Cs3As2Br9 (cesium arsenic bromide) (P-3m1) by HSE06 → computed least direct gap 2.55 eV
LaWN3 (R3c) by r2SCAN → computed least direct gap 1.69 eV [experimental value: smallest direct gap = 2.2 eV (powder)]
K2CuTaS4 (Fddd) by HSE06 → computed least direct gap 3.51 eV
KAuO2 (potassium aurate) (Immm) by HSE06 → computed least direct gap 3.74 eV
CuI (Pm) by HSE06 → computed least direct gap 1.87 eV [experimental value: CuI (F-43m): band gap = 3.0 eV]
Ca3O(CN2)2 (P-3m1) by HSE06 → computed least direct gap 5.20 eV
K2SbF5 (potassium pentafluoroantimonate(III)) (Cmcm) by HSE06 → computed least direct gap 6.24 eV
RbTlPb2S3 (P-1) by HSE06 → computed least direct gap 2.06 eV